## Ba2CaB2O6 [C2/m]
TASK results
theoretical bandgap energy: 5.98 eV

## ScTiAg [P4/nmm]
PBEsol+SOC results
theoretical bandgap energy: 0.00 eV

## 2H-tungsten(IV) selenide [P6$_3$/mmc], +2.25% biaxial strain in (0001), no Poisson relaxation
r2SCANh results
theoretical bandgap energy: 1.36 eV
experiment: unstrained WSe2 (2H, P63/mmc): band gap = 1.2 eV (bulk, indirect)

## LiNi$_7$ [Fm$\bar{3}$m], lattice fixed to that of PtNi$_7$
HSE results
theoretical bandgap energy: 0.00 eV

## La2NiCuGe2 [P-6m2]
HISS+SOC results
theoretical bandgap energy: 0.00 eV

## 1T-hafnium(IV) sulfide [P$\bar{3}$m1], under biaxial strain of +1.5% in the (0001) plane
r2SCAN+D3(BJ) results
theoretical bandgap energy: 1.43 eV
experiment: HfS2 (P-3m1): band gap = 2.06 eV (an indirect gap, at 20 K, by optical transmittance and thermoreflectance, on a single crystal)

## Cu$_4$Te$_4$Ti [I$\bar{4}$2m]
GGA-PBEsol results
theoretical bandgap energy: 0.89 eV

## Ta$_3$W [Immm]
r²SCAN results
theoretical bandgap energy: 0.00 eV

## Cd$_3$Hg$_3$Se$_2$Te$_4$ [Cm], +2.4% uniaxial strain parallel to [010]
r²SCAN results
theoretical bandgap energy: 0.23 eV

## InAlCl6 [C2], +1% biaxial strain in the (001) plane
M06-SX results
theoretical bandgap energy: 5.63 eV

## half-Heusler HfPdSn
PBEsol+DMFT results
theoretical bandgap energy: 0.26 eV

## low cristobalite (silicon(IV) oxide), under biaxial strain of -0.5% in the (001) plane
GW (G0W0@HSE06) results
theoretical bandgap energy: 9.20 eV
experiment: unstrained SiO2 (amorphous): band gap = 8.9 eV (approximate)